DFT results

C3H6N8 (No. 2), +2% equibiaxial strain in (001)
functional: r2SCAN+D3(BJ)
length of lattice vector a: 6.255 Å
cell length b: 7.132 Å
lattice parameter c: 7.800 Å
crystal density: 1.755 g/cm3
mean nearest-neighbour distance: 1.165 Å
shortest C–neighbor distance in the first coordination shell: 1.306 Å

Al3CuCo3 (No. 160), under uniaxial strain of +1.5% in the [0001] direction
functional: DFT (PBEsol)
remark: doubtful
length of lattice vector a: 2.645 Å
lattice parameter c: 42.92 Å
crystal density: 6.155 g/cm3
mean nearest-neighbour distance: 2.470 Å
shortest Co–neighbor distance in the first coordination shell: 2.404 Å
distance from cobalt to the furthest atom in its first coordination sphere: 2.645 Å

A-type yttrium sesquioxide (No. 164), under uniaxial strain of -3% in the [11-20] direction
functional: HSE06 hybrid DFT
length of lattice vector a: 3.691 Å
lattice parameter c: 5.872 Å
crystal density: 5.580 g/cm3
mean nearest-neighbour distance: 2.247 Å
shortest O–neighbor distance in the first coordination shell: 2.187 Å
distance from oxygen to the furthest atom in its first coordination sphere: 2.721 Å
measured: unstrained Y2O3 (cubic, Mn2O3 type, Ia-3): density = 5.01 g/cm³ (X-ray cell dimensions)

Mo2PtSe6 (C2/m)
functional: r2SCAN+rVV10
length of lattice vector a: 14.30 Å
cell length b: 3.413 Å
lattice parameter c: 8.598 Å
crystal density: 7.229 g/cm3
mean nearest-neighbour distance: 2.503 Å
conventional unit-cell parameter β: 109.5 degrees

Mo7Ta (No. 123), under uniaxial strain of -1.6% in the [110] direction
functional: r2SCAN meta-GGA
length of lattice vector a: 4.454 Å
lattice parameter c: 6.379 Å
crystal density: 11.19 g/cm3
mean nearest-neighbour distance: 2.733 Å
shortest Mo–neighbor distance in the first coordination shell: 2.727 Å
distance from molybdenum to the furthest atom in its first coordination sphere: 2.751 Å

ordered Cd0.8Zn0.2S0.2Te0.8 (No. 160)
functional: r2SCAN meta-GGA
length of lattice vector a: 4.475 Å
lattice parameter c: 55.02 Å
crystal density: 5.521 g/cm3
mean nearest-neighbour distance: 2.693 Å

C8H6N2O2Te4 (No. 2)
functional: r2SCAN+D3(BJ)
length of lattice vector a: 4.201 Å
cell length b: 6.847 Å
lattice parameter c: 11.63 Å
crystal density: 3.483 g/cm3
mean nearest-neighbour distance: 1.364 Å
shortest Te–neighbor distance in the first coordination shell: 2.040 Å

PbTe (P63/mmc), +2% uniaxial strain along [0001]
functional: HSE06 hybrid DFT
length of lattice vector a: 4.495 Å
lattice parameter c: 8.071 Å
crystal density: 7.872 g/cm3
mean nearest-neighbour distance: 3.287 Å
shortest Te–neighbor distance in the first coordination shell: 3.287 Å
distance from tellurium to the furthest atom in its first coordination sphere: 3.287 Å
measured: unstrained PbTe (altaite, Fm-3m): density = 8.16 g/cm³ (293 K)

ordered SnS0.5Se0.125Te0.375 (No. 12)
functional: r2SCAN meta-GGA
length of lattice vector a: 14.10 Å
cell length b: 4.280 Å
lattice parameter c: 14.86 Å
crystal density: 5.789 g/cm3
mean nearest-neighbour distance: 2.928 Å
conventional unit-cell parameter β: 100.0 degrees

ordered Sb2S1.5SeTe0.5 (No. 156), under uniaxial strain of -0.75% in the [1-100] direction
functional: HSE06+D3
length of lattice vector a: 3.955 Å
lattice parameter c: 19.70 Å
crystal density: 5.379 g/cm3
mean nearest-neighbour distance: 2.771 Å
shortest S–neighbor distance in the first coordination shell: 2.635 Å
distance from sulfur to the furthest atom in its first coordination sphere: 2.894 Å

Sn3Cu2Ag2Pd5 (No. 44), under uniaxial strain of -1.2% in the [001] direction
functional: r2SCAN meta-GGA
length of lattice vector a: 4.000 Å
cell length b: 12.04 Å
lattice parameter c: 8.104 Å
crystal density: 10.47 g/cm3
mean nearest-neighbour distance: 2.734 Å
shortest Ag–neighbor distance in the first coordination shell: 2.755 Å

C6H12N2O4 (No. 2)
functional: HSE06+D3
length of lattice vector a: 4.999 Å
cell length b: 5.597 Å
lattice parameter c: 7.255 Å
crystal density: 1.510 g/cm3
mean nearest-neighbour distance: 1.115 Å
measured: a = 5.068, b = 5.592, c = 7.247 Å (single crystal, 120 K, single-crystal X-ray diffraction, on the paper's own axes)

AlAg2F5 (No. 71)
functional: DFT (PBEsol)
length of lattice vector a: 3.693 Å
cell length b: 5.602 Å
lattice parameter c: 9.876 Å
crystal density: 5.488 g/cm3
mean nearest-neighbour distance: 1.960 Å

Ni15CoFe4 (No. 123), at a pressure of 3 GPa
functional: r2SCAN meta-GGA
length of lattice vector a: 3.487 Å
lattice parameter c: 17.54 Å
crystal density: 9.053 g/cm3
mean nearest-neighbour distance: 2.466 Å
shortest Ni–neighbor distance in the first coordination shell: 2.466 Å
distance from nickel to the furthest atom in its first coordination sphere: 2.476 Å

Ag3AsO4 (P-43n), at 8 GPa
functional: r2SCAN meta-GGA
length of lattice vector a: 5.993 Å
crystal density: 7.136 g/cm3
mean nearest-neighbour distance: 1.925 Å
shortest O–neighbor distance in the first coordination shell: 1.700 Å
distance from oxygen to the furthest atom in its first coordination sphere: 1.700 Å
(V − V0)/V0: -7.203 %
measured: Ag3AsO4 (H2_1, P-43n) at ambient pressure: a = 6.132 Å (90 K, diffraction); Ag3AsO4 (P-43n) at ambient pressure: density = 6.657 g/cm³ (298 K)

ordered Ba0.5Ca0.5Al2Se2Te2 (No. 21), under uniaxial strain of -0.75% in the [010] direction
functional: r2SCAN meta-GGA
length of lattice vector a: 6.522 Å
cell length b: 11.57 Å
lattice parameter c: 11.48 Å
crystal density: 4.259 g/cm3
mean nearest-neighbour distance: 2.600 Å
shortest Al–neighbor distance in the first coordination shell: 2.388 Å

FeCo3 (Pm-3m)
functional: DFT (PBEsol)
length of lattice vector a: 3.492 Å

tin ditelluride (No. 186), -2% equibiaxial strain in (0001)
functional: r2SCAN+rVV10
length of lattice vector a: 4.074 Å
lattice parameter c: 13.31 Å
crystal density: 6.487 g/cm3
mean nearest-neighbour distance: 2.947 Å
shortest Sn–neighbor distance in the first coordination shell: 2.946 Å
distance from tin to the furthest atom in its first coordination sphere: 2.951 Å

L21 AlCo2Zr
functional: DFT (PBEsol)
length of lattice vector a: 5.996 Å
crystal density: 7.276 g/cm3
mean nearest-neighbour distance: 2.596 Å
measured: a = 6.082 Å (L21 Heusler, polycrystal, X-ray Debye-Scherrer)

AlIn3N3P (No. 156)
functional: r2SCAN meta-GGA
length of lattice vector a: 3.561 Å
lattice parameter c: 11.93 Å
crystal density: 5.630 g/cm3
mean nearest-neighbour distance: 2.119 Å

AlInZn3Se6 (No. 146)
functional: HSE06 hybrid DFT
length of lattice vector a: 6.972 Å
lattice parameter c: 19.66 Å
crystal density: 4.886 g/cm3
mean nearest-neighbour distance: 2.429 Å
shortest Zn–neighbor distance in the first coordination shell: 2.393 Å
distance from zinc to the furthest atom in its first coordination sphere: 2.536 Å

A15 Nb3Si
functional: r2SCAN meta-GGA
length of lattice vector a: 5.095 Å
crystal density: 7.703 g/cm3
mean nearest-neighbour distance: 2.623 Å
shortest Nb–neighbor distance in the first coordination shell: 2.548 Å
distance from niobium to the furthest atom in its first coordination sphere: 3.120 Å
measured: a = 5.091 Å (X-ray diffraction); Nb3Si (Ni3P type): density = 7.3 g/cm³

Hg2PdK2Cl8 (No. 12), +1.5% equibiaxial strain in (100)
functional: HSE06 hybrid DFT
length of lattice vector a: 11.28 Å
cell length b: 7.016 Å
lattice parameter c: 10.28 Å
crystal density: 3.689 g/cm3
mean nearest-neighbour distance: 2.465 Å
shortest K–neighbor distance in the first coordination shell: 3.307 Å

MnV3Zn2O8 (No. 166), +1.5% equibiaxial strain in (0001)
functional: DFT (PBEsol)
length of lattice vector a: 5.909 Å
lattice parameter c: 14.69 Å
crystal density: 5.231 g/cm3
mean nearest-neighbour distance: 1.982 Å
shortest V–neighbor distance in the first coordination shell: 2.002 Å
distance from vanadium to the furthest atom in its first coordination sphere: 2.025 Å